DFT results

SnPtS3Se (Pm) | HSE06+D3(BJ) | V/N: 20 Å^3/atom
HfO2 (P42/nmc) | PBEsol | compression modulus: 207 GPa; vs observed: HfO2 (PbCl2 type, Pnma): bulk modulus = 340 GPa
Pd2Cu2Sn (I4mm) | r2SCAN | lowest ω<sub>opt</sub>(Γ) (< 0 if imaginary): 82.42 cm⁻¹
BaSrIr<sub>2</sub>Ge<sub>6</sub> (Amm2) | PBEsol (remark: without LO-TO splitting) | maximum zone-center phonon frequency (no LO-TO splitting): 247 cm⁻¹
SrCu<sub>2</sub>Sn<sub>2</sub> (C2/m), +2% axial strain in the [001] direction | r2SCAN-L | DOS within ~0.2 eV of E<sub>F</sub>: 0.383 states/eV per atom
K2MgTe2 (Ibam), on the lattice of K2CdTe2 | CAM-B3LYP | calculated minimum vertical band gap: 5.789 eV
Pb<sub>2</sub>MnI<sub>6</sub> (P-31m) | rVV10 | formation enthalpy: -0.9 eV atom⁻¹
Mo (Im-3m), +1% uniaxial strain along [110], other dimensions held | LDA | DOS within ~0.2 eV of E<sub>F</sub>: 0.629 states/eV per atom | average electron speed at the Fermi level: 8.068 10⁵ m/s | polarization-averaged intraband plasma energy: 8.943 eV | direction-averaged ρλ: 5.789 10⁻¹⁶ Ω m² | energy relative to the unstrained structure: 1.962 meV/atom | uniaxial stress (tension positive): 4.521 GPa; vs observed: Mo (Im-3m): product of resistivity and mean free path = 6.2 10⁻¹⁶ Ω m² (film, 295 K, by Fuchs' model, Fuchs-Sondheimer fit of resistivity against thickness); unstrained Mo (Im-3m): plasma energy = 7.5 eV
NbV<sub>3</sub>Pd<sub>8</sub> (C2/m), keeping the Ta<sub>3</sub>NbPd<sub>8</sub> lattice | LDA (VWN) | magnetic moment: 0.0 μ_B/atom
LaNi<sub>3</sub>Cu<sub>2</sub> (P6/mmm), +2.4% equibiaxial strain in (0001), other strain components zero | r2SCAN | lowest ω<sub>opt</sub>(Γ) (< 0 if imaginary): 49.19 cm⁻¹
K2Al2P2S (C2/m) | r2SCAN | lowest ω<sub>opt</sub>(Γ) (< 0 if imaginary): 74.01 cm⁻¹ | average lattice thermal conductivity at 300 K: 2.823 W/(m K) | κ<sub>l</sub>,avg (300 K, no isotope scattering): 2.832 W/(m K)
Hf<sub>2</sub>RhCu<sub>3</sub> (P4mm), 16 GPa | PBEsol | DOS within ~0.2 eV of E<sub>F</sub>: 0.487 states/eV per atom
SnZr<sub>3</sub> (I4/mmm) | HISS | V/N: 23 Å^3/atom; vs observed: SnZr3 (Pm-3n): volume = 22.31 Å³/atom (diffraction)
RbK2TlBr4 (No. 10), under biaxial strain of +3.6% in the (001) plane | PBEsol | lowest ω<sub>opt</sub>(Γ) (< 0 if imaginary): 28.58 cm⁻¹ | ⟨ε<sub>∞</sub>⟩: 3.051 | directionally averaged long-wavelength refractive index: 1.747
LiMnCl<sub>6</sub> (C2/m), keeping the LiTcCl<sub>6</sub> lattice | rVV10 | magnetic moment: 0.3 μ_B/atom
CdZn<sub>3</sub>S<sub>4</sub> (Amm2) | PBEsol | V/N: 21 Å^3/atom
Cu4TiTe4 (I-42m) | PET-OMAD-S (machine-learned potential) | G<sub>VRH</sub>: 23.71 GPa | Hill-averaged Young's modulus: 62.72 GPa | elastic modulus C<sub>11</sub>: 78.87 GPa | elastic modulus C<sub>12</sub>: 44.47 GPa | elastic modulus C<sub>13</sub>: 49.00 GPa | elastic modulus C<sub>33</sub>: 90.55 GPa
AgZrZnSn (Pmmm), keeping the MgZrZnSn lattice | r2SCAN | intrinsic resistivity at 300 K: 18 μΩ·cm
Zn<sub>3</sub>Al (Cmmm) | PBEsol (remark: without LO-TO splitting) | maximum zone-center phonon frequency (no LO-TO splitting): 276 cm⁻¹
Cu<sub>5</sub>SnSi (P4/mmm) | SevenNet-0 (machine-learned potential) (remark: without LO-TO splitting) | maximum zone-center phonon frequency (no LO-TO splitting): 323 cm⁻¹
Co<sub>2</sub>NiCdN (P4/mmm) | r2SCAN | magnetic moment: 0.6 μ_B/atom
tetragonal lead titanate, (110) in-plane biaxial strain of +4.5% | r2SCAN | energy relative to the unstrained structure: 27.83 meV/atom | average in-plane stress (σ<sub>xx</sub> + σ<sub>yy</sub>)/2 (tensile > 0): 7.408 GPa
ZrTeHBr (R3m) | SevenNet-0+D3(BJ) (machine-learned potential) | formation enthalpy: -1.1 eV atom⁻¹
YGaN<sub>2</sub> (P-4m2) | PET-OMAD-S (machine-learned potential) | formation enthalpy: -0.9 eV atom⁻¹
In<sub>4</sub>Bi (P-3m1), uniaxial strain ∥ [1-100]: +1.6%, transverse dimensions constant | r2SCAN | average nearest-neighbor distance ⟨d<sub>NN</sub>⟩: 3.317 Å | min. In–1NN distance: 3.281 Å | d<sub>max</sub> from In to its first coordination shell: 3.507 Å
In<sub>4</sub>AlP<sub>5</sub> (R3m) | PBEsol (remark: doubtful) | total (electronic + ionic) dielectric constant: 13
SbNTe (P2<sub>1</sub>/c) | sX-LDA (remark: doubtful: the cell isn't fully relaxed) | V/N: 33 Å^3/atom
AgCuF<sub>6</sub> (R-3) | LDA | maximum local spin moment: 0.000 μB
NaYSeTe (I2<sub>1</sub>2<sub>1</sub>2<sub>1</sub>) | HSEsol | calculated minimum vertical band gap: 3.131 eV
Mn<sub>3</sub>PtN (P-4m2) | rev-vdW-DF2 | DOS within ~0.4 eV of E<sub>F</sub>: 0.859 states/eV per atom | maximum local spin moment: 2.749 μB
Mn<sub>2</sub>AlPb (I4mm) | HSE12s (remark: doubtful: differences from other cells or methods may come from unequal k-meshes, smearings or other settings; without LO-TO splitting) | maximum zone-center phonon frequency (no LO-TO splitting): 356 cm⁻¹
Mn<sub>2</sub>GaSi (Immm) | r2SCAN | DOS within ~0.4 eV of E<sub>F</sub>: 0.489 states/eV per atom | spin polarization near the Fermi level: -16.89 % | maximum local spin moment: 2.666 μB